DFT results

WO3 (tungstic oxide) (No. 129) | LDA | theoretical energy gap: 0.5 eV; vs measured: WO3 (phase not stated): band gap 2.7 eV (indirect, approximate)
Ta2NbWMo2 (Cmm2) | PBE | theoretical energy gap: 0.0 eV
PbKCO3F (No. 187) | GW (G0W0@PBE) | theoretical energy gap: 5.2 eV
WC-type hafnium mononitride, at 5 GPa | r2SCAN | theoretical energy gap: 0.0 eV; vs measured: HfN (Fm-3m) at ambient pressure: band gap 0 eV (a metal, no gap)
BaBiO2Cl (Cmcm) | HSEsol | theoretical energy gap: 4.3 eV; vs measured: band gap 3.71 eV (powder, UV-vis diffuse reflectance)
WSe2 (P63/mmc), on the lattice of WS2 | GLLB-SC | theoretical energy gap: 0.8 eV; vs measured: WSe2 (P63/mmc): band gap 1.2 eV (n-type)
FeV6Ge (No. 200) | revTPSS | theoretical energy gap: 0.0 eV
SnHgSe2 (No. 166) | HSEsol | theoretical energy gap: 0.0 eV
ZnMgPI (No. 156), +1.6% biaxial strain in the (0001) plane, other dimensions held | HSE06 | theoretical energy gap: 1.7 eV
demicheleite-(Br) (BiSBr) (Pnma) | PBE0@PBE | theoretical energy gap: 3.2 eV; vs measured: band gap 1.95 eV (experimental value quoted from Springer Materials)
WN2 (tungsten dinitride) (No. 187), +1% uniaxial strain along [1-100] | HSE06 | theoretical energy gap: 1.6 eV
V2MoRu3Si3 (Amm2), on the lattice of Ta2MoRu3Si3 | r2SCAN | theoretical energy gap: 0.0 eV
orthorhombic CaCl2 (Pnnm) | PBEsol0 (remark: doubtful: the cell may not be fully relaxed) | theoretical energy gap: 7.6 eV; vs measured: band gap 10.5 eV (single crystal, XPS and quantum yield)
Nb2TaK3O9 (No. 99), +1% uniaxial strain along [110] | HSE06@PBE | theoretical energy gap: 3.4 eV
rock-salt calcium telluride (No. 225), at 0.5 GPa | HSE06+D3(BJ) | theoretical energy gap: 2.4 eV; vs measured: CaTe (Fm-3m) at ambient pressure: optical gap 4.1 eV
Pd3Ge (No. 225), at 15 GPa | r2SCAN | theoretical energy gap: 0.0 eV
AlHgSc6C2 (No. 123), -2.25% biaxial strain in the (001) plane, other dimensions held | LDA (VWN) | theoretical energy gap: 0.0 eV
HfNb2TaC3 (No. 160), on the lattice of TaNb2VC3 | PBE | theoretical energy gap: 0.0 eV
Ti2CO2 (No. 119) | PBEsol+U | theoretical energy gap: 1.0 eV
WVGe4 (No. 26) | r2SCAN | theoretical energy gap: 0.0 eV
Nb7Co6 (R-3m) | PBEsol | theoretical energy gap: 0.0 eV
NbMoN2 (P-3m1), P-3m1 order with 25% unlike pairs | rev-vdW-DF2 | theoretical energy gap: 0.0 eV
H2ZnSO5 (P-1), -1.2% biaxial strain in the (100) plane | HSE06@PBE | theoretical energy gap: 6.7 eV
Au7InO4 (No. 12) | HSE06@PBE | theoretical energy gap: 1.0 eV